First-principles data

* lithium beryllium antimonide LiBeSb [F4̄3m]: r2SCAN+rVV10 bulk elastic modulus 59 GPa
* AlLi₅Cs₆As₂Te₂S₂ [Pccm]: r2SCAN+rVV10 bulk elastic modulus 21 GPa
* hafnium titanium carbide Hf₅TiC₆ [C2/m]: DFT (r2SCAN) bulk elastic modulus 245 GPa
* chromium titanium oxide CrTi₁₇O₃₆ [Cm]: r2SCAN+U bulk elastic modulus 194 GPa
* MgSi₄C₄O [P3m1]: r2SCAN+rVV10 bulk elastic modulus 212 GPa
* VMo [Pm-3m]: DFT (PBEsol) bulk elastic modulus 246 GPa
* Ta₂Sc₇RbB₁₆O₂ [P2/m]: r2SCAN+rVV10 bulk elastic modulus 201 GPa
* Fe-Ga compound FeGa [Pnma]: DFT (r2SCAN) bulk elastic modulus 123 GPa
* rock-salt scandium mononitride: r2SCAN+rVV10 bulk elastic modulus 217 GPa; vs lab value: bulk modulus = 221 GPa (powder, synchrotron XRD in a diamond anvil cell to 53.9 GPa)
* Y₂NaI₂Cl [I4/mmm]: r2SCAN+rVV10 bulk elastic modulus 28 GPa
* NiIrPt3Cu9Ga2 [Pm]: r2SCAN+rVV10 bulk elastic modulus 201 GPa
* indium aluminum nitride InAl₄N₅ [I4̄]: DFT (r2SCAN) bulk elastic modulus 196 GPa
* Mn-Ni-Bi compound Mn₄NiBi₂ [I4/mcm]: DFT (r2SCAN) bulk elastic modulus 64 GPa
* Tm-Ta-Pt-Sn compound TmTa₂Pt₁₅Sn₂ [P4/mmm]: DFT (r2SCAN) bulk elastic modulus 233 GPa
* Ga₁₀As₁₃I₃ [Pm3̄]: DFT (r2SCAN) bulk elastic modulus 61 GPa
* c-indium(III) oxide: r2SCAN+rVV10 bulk elastic modulus 174 GPa; vs lab value: bulk modulus = 178.9 GPa (cubic)
* Sr-Co-Al compound SrCoAl₄ [P6/mmm]: DFT (r2SCAN) bulk elastic modulus 60 GPa
* Ni-Cu-Ag-Al compound Ni₂Cu₄Ag₄Al₅ [I4/mmm]: DFT (r2SCAN) bulk elastic modulus 134 GPa
* Re₅CN [P6̄m2]: DFT (r2SCAN) bulk elastic modulus 417 GPa
* WTi₃Ge₄Sb₂Te₂ [P4mm]: DFT (r2SCAN) bulk elastic modulus 110 GPa
* Tm-Lu-Al compound TmLu₃Al₈ [Pmmm]: DFT (r2SCAN) bulk elastic modulus 86 GPa
* PtAg2 [Cmcm]: r2SCAN+rVV10 bulk elastic modulus 158 GPa
* Mo-Pt compound MoPt₃ [I4/mmm]: DFT (r2SCAN) bulk elastic modulus 286 GPa
* titanium niobium boride TiNb₂B₄ [Immm]: DFT (r2SCAN) bulk elastic modulus 269 GPa